MnFe<sub>3</sub>Ni intermetallic (I4mm, No. 107) / DFT-r2SCAN (remark: doubtful) / cell volume per atom 12.1 Å3/atom
La2TaNbO8 (C2) / DFT-HSE06 / cell volume per atom 13.8 Å3/atom
ordered Ga<sub>0.25</sub>Al<sub>0.75</sub>N (I-42m, No. 121), point defect v<sub>Al</sub> (q = 0) (site 1 of 2), 40-atom supercell / MGGAC / computed width of the largest electronic gap close to E<sub>F</sub> 2.534 eV / computed highest occupied to lowest unoccupied eigenvalue gap 1.005 eV [lab value: Ga0.25Al0.75N (alloy, wurtzite, P63mc): band gap = 5.25 eV (film, 300 K, deep-UV photoluminescence)]
La2Se3 (R-3c), P substituting for Se, 8.33% P / DFT-HSE06 / lattice parameter a 7.624 Å / unit cell dimension c 19.94 Å / mean dopant–neighbour distance over the 4 closest atoms 3.005 Å / volume change per atom -0.079 %
ordered In<sub>0.5</sub>Ga<sub>0.125</sub>Al<sub>0.375</sub>Sb (Fmm2, No. 42), point defect Al<sub>In</sub> (q = 0), supercell size: 32 atoms, reference: pure elements / r2SCAN+D3(BJ) (remark: doubtful: it includes the strain energy of another functional's geometry) / E<sub>form</sub> 0.05 eV
Mg<sub>2</sub>La intermetallic (P6<sub>3</sub>/mmc, No. 194), point defect v<sub>Mg</sub> (q = 0) (site 1 of 2), 36-atom supercell, La-rich conditions / MACE-MPA-0 (machine-learned potential) / E<sub>form</sub> 1.26 eV
MnPt4Co3Ni (Imm2) / DFT-PBEsol / density of states N(E) averaged over approximately E<sub>F</sub> ± 0.4 eV 1.107 states/eV per atom / degree of spin polarisation around E<sub>F</sub> -29.51 % / largest local magnetic moment (spin contribution) 3.202 Bohr magnetons / energy relative to the composition-weighted average of MnPt<sub>4</sub>Ni<sub>4</sub> and MnPt<sub>4</sub>Co<sub>4</sub> in their I4/mmm forms -0.773 meV atom⁻¹
CoNiAl<sub>6</sub> intermetallic (P-6m2, No. 187), point defect Fe<sub>Ni</sub>, 1 in every 4 substituted / revTPSS / density of states N(E) averaged over approximately E<sub>F</sub> ± 0.4 eV 0.294 states/eV per atom
Y<sub>2</sub>ZrP<sub>3</sub> (yttrium zirconium phosphide) (I4/mmm, No. 139), point defect Zr<sub>i</sub> (q = 0), supercell size: 30 atoms, reference: pure elements / DFT-HSE06 (remark: doubtful: it includes the strain energy of another functional's geometry) / E<sub>form</sub> 3.38 eV
Pb<sub>2</sub>CdS<sub>3</sub> (lead cadmium sulfide) (Immm, No. 71), (0 0 1) surface, 6.1 Å thick layer / HSEsol / ionization potential (IP) 4.64 eV
(11-20) ordered In<sub>0.75</sub>Ga<sub>0.25</sub>As surface (P3m1, No. 156), 4.2 Å thick layer / DFT-HSE06 / computed bandgap energy 2.49 eV [lab value: bulk In0.75Ga0.25As (alloy, F-43m): band gap = 0.57 eV (13 K, photoluminescence)]
(0 0 1) ordered Ga<sub>0.2</sub>Al<sub>0.8</sub>N surface (Immm, No. 71), 14.4 Å thick layer / DFT (LDA) / ionization potential (IP) 4.84 eV
Zr<sub>2</sub>Ru<sub>3</sub>PdSi<sub>3</sub> (zirconium ruthenium palladium silicide) (Amm2, No. 38), (0 1 0) surface, 21.7 Å thick layer / r2SCAN+D3(BJ) / surface energy 2.80 J m-2
W<sub>3</sub>VS<sub>5</sub>Se<sub>3</sub> (Pm, No. 6), point defect W<sub>Se</sub> (q = 0) (site 3 of 3), 24-atom supercell / rVV10 / density of states N(E) averaged over approximately E<sub>F</sub> ± 0.4 eV 0.105 states/eV per atom
Ni6ZnGe (P4/mmm) / DFT (LDA) / computed bandgap energy 0.00 eV
ScAgZnAl intermetallic (F-43m, No. 216), (1 1 0) surface, 4.5 Å thick layer / r2SCAN+SOC / E<sub>vac</sub> − E<sub>F</sub> 4.17 eV
ordered In<sub>0.25</sub>Ga<sub>0.5</sub>Al<sub>0.25</sub>P (P1, No. 1), point defect Ge<sub>P</sub> (site 4 of 8), 1 in every 16 substituted / TASK / computed width of the largest electronic gap close to E<sub>F</sub> 1.061 eV / computed highest occupied to lowest unoccupied eigenvalue gap 0.000 eV
Rh<sub>7</sub>Co<sub>2</sub> intermetallic (P-31m, No. 162) / PBEsol+DMFT (remark: not the ground state) / maximum PM-phase persistent d-shell moment 0.904 Bohr magnetons / max. instantaneous d moment 1.730 Bohr magnetons
Yb<sub>2</sub>Ni<sub>4</sub>SnPb intermetallic (P4/mmm, No. 123) / DFT-HSE06 / ΔE<sub>f</sub> -0.07 eV/atom
ThSiSe (I4/mmm, No. 139), point defect Sb<sub>Si</sub>, 1 in every 10 substituted / DFT-r2SCAN / density of states N(E) averaged over approximately E<sub>F</sub> ± 0.4 eV 0.202 states/eV per atom
Ag3In (P63/mmc), (0001) surface, 9.5 Å film / DFT (LDA) (remark: doubtful: it includes the strain energy of another functional's geometry) / surface energy 1.03 J m-2
Sc6Zn5Si (Cmmm), (010) surface, 21.0 Å film / DFT-r2SCAN / E<sub>vac</sub> − E<sub>F</sub> 3.97 eV
MgYSn<sub>2</sub> intermetallic (P4/mmm, No. 123) / r2SCAN+SOC / density of states N(E) averaged over approximately E<sub>F</sub> ± 0.4 eV 0.465 states/eV per atom
W<sub>4</sub>B<sub>3</sub> (tungsten boride) (C2/m, No. 12) / DFT-HSE06 / density of states N(E) averaged over approximately E<sub>F</sub> ± 0.2 eV 0.373 states/eV per atom